{"formula": "L12 Pd3Pt", "sg": "Pm-3m", "xc": "revPBE", "bulk modulus B [GPa]": 179}
{"formula": "W3Cu2Al4", "sg": "C222", "xc": "MACE-MPA-0 (machine-learned potential)", "atomic volume [Å^3/atom]": 14.5}
{"formula": "Zr4AlN3", "sg": "P63/mmc", "xc": "PBEsol", "formation energy per atom [eV per atom]": -1.61}
{"formula": "NaNbO3", "sg": "R3c, no. 161", "xc": "LDA", "formation energy per atom [eV per atom]": -3.00, "experimental value": "NaNbO3 (Pbcm): formation enthalpy -1315.9 kJ/mol (298 K)"}
{"formula": "CdCsSe3Y", "sg": "Cmcm, no. 63", "case": "-1% equibiaxial strain in (010)", "xc": "PET-OMAD-S (machine-learned potential)", "atomic volume [Å^3/atom]": 30.1, "experimental value": "unstrained CdCsSe3Y (Cmcm): volume 30.91 Å³/atom (153 K, diffraction)"}
{"formula": "matlockite (PbFCl)", "sg": "P4/nmm", "case": "+3% biaxial strain in the (001) plane", "xc": "HSE06@PBE", "theoretical VBM–CBM gap [eV]": 4.51, "experimental value": "unstrained PbFCl (P4/nmm): optical gap 4.59 eV (single crystal, transmission edge)"}
{"formula": "Ti2GaP3", "sg": "P-6m2", "xc": "PET-OMat-S (machine-learned potential)", "remark": "doubtful: the cell is unstable against strain in DFT", "second-order elastic constant C11 [GPa]": 150.3, "second-order elastic constant C12 [GPa]": 54.99, "second-order elastic constant C13 [GPa]": 77.61, "second-order elastic constant C33 [GPa]": 116.1, "second-order elastic constant C44 [GPa]": -108.8}
{"formula": "Fe3Ga2Mn3", "sg": "C2/m, no. 12", "case": "+0.8% equibiaxial strain in (010)", "xc": "PBEsol", "magnetic moment [μ_B/atom]": 1.23}